Within GGA-PBEsol, Mo2Rh (space group Fm-3m) (at 3 GPa) is found to have a DOS within ~0.2 eV of E<sub>F</sub> of 1.029 states/eV per atom and an average Fermi velocity of 3.988 10⁵ m/s. orthorhombic Al1 Ga1 Ti2 (space group Cmmm) was studied in GGA-PBEsol (remark: without LO-TO splitting), where its highest-frequency Γ mode without LO–TO splitting equals 346 cm⁻¹. Within PBE+rVV10L, VSnS4 (space group P-3m1) (remark: doubtful: it includes the strain energy of another functional's geometry) is found to have a ΔE<sub>f</sub> of -0.61 eV atom⁻¹. orthorhombic Mo1 Ta1 Ti1 (space group Imma) was studied in PET-OMat-S (machine-learned potential), where its lowest q = 0 optical phonon frequency ν<sub>opt</sub> (minus sign if imaginary) equals 130.9 cm⁻¹. Within PET-MAD-S 1.6+D3(BJ) (machine-learned potential), Ca2SnO4 (space group Pbam) (-0.5% uniaxial strain along [001]) is found to have an atomic volume of 12.8 A^3/atom. When unstrained Ca2SnO4 (Pbam) is measured, the volume is 13.02 Å³/atom (diffraction). Within GGA-PBE, orthorhombic Bi1 Mn2 Pb1 (space group Amm2) is found to have an atomic volume of 21.7 A^3/atom. tetragonal Br1 La1 S4 Sc2 (space group P4/mmm) was studied in r2SCAN meta-GGA, where its calculated minimum direct band gap equals 0.980 eV. Within GGA-PBEsol, Al4PAs2Sb (space group Pmm2) is found to have a lowest q = 0 optical phonon frequency ν<sub>opt</sub> (minus sign if imaginary) of 62.08 cm⁻¹. Al2AsP (space group P-4m2) (-3% uniaxial strain along [001]) was studied in DFT-LDA, where its atomic volume equals 21.0 A^3/atom. tetragonal Mg3 O4 Zn1 (space group P4/mmm) (-1.2% uniaxial strain parallel to [001]) was studied in GW (G0W0 from PBE), where its calculated minimum direct band gap equals 5.374 eV. Within PET-MAD-S 1.6 (machine-learned potential), alpha-quartz SiO2 (space group P3121) (at 10 GPa) is found to have a lowest q = 0 optical phonon frequency ν<sub>opt</sub> (minus sign if imaginary) of 153.5 cm⁻¹. Within GFN1-xTB (tight binding), hexagonal tungsten disulphide (space group P6<sub>3</sub>/mmc) (+2.4% (0001) biaxial strain) is found to have a strain energy per atom of 13.95 meV/atom and a ⟨σ<sub>∥</sub>⟩ (tension positive) of 5.250 GPa.